{"compound": "C1 Ca1 Ge1", "space_group": "P4/nmm", "method": "DFT (PBEsol)", "density of electronic states g(E) within roughly 0.2 eV on either side of the Fermi level [states/eV per atom]": 0.284, "arithmetic mean of the Voigt and Reuss shear moduli [GPa]": 43.12, "Young's modulus (Voigt–Reuss–Hill average) [GPa]": 105.2, "elastic stiffness constant C11 [GPa]": 117.1, "elastic stiffness constant C12 [GPa]": 26.84, "elastic stiffness constant C13 [GPa]": 26.81}
{"compound": "yttrium scandium indium nitride YSc2InN4", "space_group": "Pmm2", "method": "r2SCAN meta-GGA", "lattice parameter a [Å]": 3.291, "length of lattice vector b [Å]": 4.661, "unit-cell parameter c [Å]": 6.570, "density ρ [g/cc]": 5.762, "avg. NN distance rNN [Å]": 2.279, "min. Sc–1NN distance [Å]": 2.248}
{"compound": "As2 Be1 Mg1 P2 Pb1 Sn1", "space_group": "P1", "method": "SG4", "arithmetic mean of the Voigt and Reuss shear moduli [GPa]": 28.48, "Young's modulus (Voigt–Reuss–Hill average) [GPa]": 73.88, "Γ-point frequency of the computational cell's topmost phonon branch [cm^-1]": 572.4, "ΔH_mix relative to MgBeSn2P2As2 (P1) and MgBePb2P2As2 (P1) [meV atom⁻¹]": -4.997, "Poisson's ratio from the Hill-averaged bulk and shear moduli": 0.297, "isotropic aggregate VP [km s⁻¹]": 4.437}
{"compound": "Hf-Nb compound Hf2Nb5", "space_group": "R-3m", "method": "HSE06 hybrid DFT", "calculated energy gap [eV]": 0.0}
{"compound": "Br1 K1 O6 Pd1", "space_group": "P312", "method": "DD-RSH-CAM", "calculated minimum direct energy gap [eV]": 4.889}
{"compound": "Al3 Sb1 Te2", "space_group": "C2/m", "method": "PET-MAD-S 1.6 (machine-learned potential)", "V/N [Å^3/atom]": 24}
{"compound": "Sr-Pd-Pt-Pb compound Sr2PdPtPb6", "space_group": "Amm2", "method": "r2SCAN meta-GGA", "V/N [Å^3/atom]": 29}
{"compound": "sodium copper selenide NaCu3Se2", "space_group": "P-3m1", "method": "r2SCAN meta-GGA", "V/N [Å^3/atom]": 23}
{"compound": "C4 Nb1 Si3", "space_group": "R3m", "method": "GFN1-xTB (tight binding)", "V/N [Å^3/atom]": 12}
{"compound": "titanium niobium carbide Ti3NbC", "space_group": "Pm-3m", "method": "DFT-LDA", "density of electronic states g(E) within roughly 0.4 eV on either side of the Fermi level [states/eV per atom]": 1.077}
{"compound": "Cd3 Mg1 S2 Se2", "space_group": "R3m", "system": "+2% biaxial strain in the (0001) plane", "method": "DFT-LDA", "V/N [Å^3/atom]": 21}
{"compound": "strontium aluminum oxide SrAl2O4", "space_group": "C2", "system": "+0.75% biaxial strain in the (010) plane", "method": "r2SCAN meta-GGA", "lattice parameter a [Å]": 9.042, "length of lattice vector b [Å]": 5.035, "unit-cell parameter c [Å]": 8.565, "density ρ [g/cc]": 3.509, "avg. NN distance rNN [Å]": 1.860, "min. Sr–1NN distance [Å]": 2.512}
{"compound": "Ba2 La2 O2 S2 Se1", "space_group": "C2/m", "method": "DFT-LDA", "E_form [eV per atom]": -2.7}
{"compound": "calcium yttrium lithium sulfide CaYLiS3", "space_group": "C2/m", "method": "GAM", "remark": "doubtful: it includes the strain energy of another functional's geometry", "E_form [eV per atom]": -1.6}
{"compound": "zirconium indium silicide ZrInSi2", "space_group": "P4/mmm", "method": "LAK", "V/N [Å^3/atom]": 19}
{"compound": "In2GaAl2As5", "space_group": "I-4m2", "system": "on the lattice of In2GaAl2P5", "method": "r2SCAN meta-GGA", "avg. NN distance rNN [Å]": 2.414, "average of the 4 shortest interatomic distances from the As site [Å]": 2.445}
{"compound": "hafnium nickel silicide HfNiSi4", "space_group": "C2/m", "method": "r²SCAN+rVV10", "V/N [Å^3/atom]": 15}
{"compound": "C4 Ge1 Pb2 Si3", "space_group": "I-4m2", "method": "r2SCAN meta-GGA", "E_form [eV per atom]": 0.7}
{"compound": "Ba-Sr-Mg-Ca compound Ba6Sr2MgCa3", "space_group": "Imm2", "method": "r2SCAN meta-GGA", "E_form [eV per atom]": 0.0}
{"compound": "strontium iron niobium oxide Sr2FeNbO6", "space_group": "Fm-3m", "method": "r2SCAN meta-GGA", "remark": "not the ground state", "E_form [eV per atom]": -2.9}
{"compound": "titanium chromium tin oxide TiCrSn2O8", "space_group": "Immm", "method": "SOGGA", "calculated energy gap [eV]": 0.0}
{"compound": "Ta-Rh-Ni compound TaRhNi4", "space_group": "F-43m", "system": "-0.75% biaxial strain in the (001) plane", "method": "r2SCAN meta-GGA", "density ρ [g/cc]": 12.16, "avg. NN distance rNN [Å]": 2.438, "min. Rh–1NN distance [Å]": 2.713, "maximum distance from Rh to its first-shell neighbors [Å]": 2.844, "(001) out-of-plane strain [%]": 0.647}
{"compound": "Sr-Ag compound Sr2Ag", "space_group": "Pnnm", "method": "MACE-MPA-0 (machine-learned potential)", "bulk modulus B0 [GPa]": 15}
{"compound": "Fe3Al", "space_group": "Fm-3m", "system": "-1% biaxial strain in the (001) plane", "method": "r2SCAN meta-GGA", "density of electronic states g(E) within roughly 0.2 eV on either side of the Fermi level [states/eV per atom]": 0.805, "mean carrier speed at the Fermi energy [10⁵ m/s]": 3.381, "spin polarisation near the Fermi level [%]": -58.64, "largest local magnetic moment (spin contribution) [μB]": 2.674, "E(ε) − E(0) [meV atom⁻¹]": -4.723, "average in-plane stress (tensile positive) [GPa]": 2.953, "experimental value": "unstrained Fe3Al (Fm-3m): ordered moment 2.14 μB (for Fe, Fe I site)"}
{"compound": "Zr-Ir-Fe-Co compound Zr3Ir6FeCo2", "space_group": "C2/m", "method": "PET-OMat-S (machine-learned potential)", "remark": "not the ground state", "E_form [eV per atom]": -0.5}
{"compound": "S2 Si1", "space_group": "P3_221", "system": "at 1.5 GPa", "method": "HISS", "V/N [Å^3/atom]": 21, "experimental value": "S2 Si1 (I-42d) at ambient pressure: volume 21.34 Å³/atom (diffraction)"}
{"compound": "CuAu-ordered Ga2AsP", "space_group": "P-4m2", "system": "1 + 1 superlattice", "method": "r2SCAN meta-GGA", "calculated energy gap [eV]": 1.5, "experimental value": "Ga2AsP (alloy, F-43m): band gap 2.0 eV (300 K)"}
{"compound": "Mg1 O1 Sr1 Te1", "space_group": "P6_3mc", "method": "vdW-DF2", "remark": "without LO-TO splitting", "ω_max(Γ) [cm^-1]": 616}
{"compound": "Cd1 Pb3 S1 Se3", "space_group": "Imm2", "method": "DFT-LDA", "calculated minimum direct energy gap [eV]": 1.008}
{"compound": "Mg3ZnSi2O8", "space_group": "R-3m", "method": "HLE17", "conduction-band effective mass [m0]": 0.40}
{"compound": "Ta2Nb2CN", "space_group": "P3m1", "system": "+2% biaxial strain in the (11-20) plane, other dimensions held", "method": "HSE12s+SOC", "calculated energy gap [eV]": 0.0}
{"compound": "B3 AlP", "system": "+4.5% shear strain between [110] and [001]", "method": "r2SCAN meta-GGA", "avg. NN distance rNN [Å]": 2.352, "min. P–1NN distance [Å]": 2.352, "maximum distance from P to its first-shell neighbors [Å]": 2.395}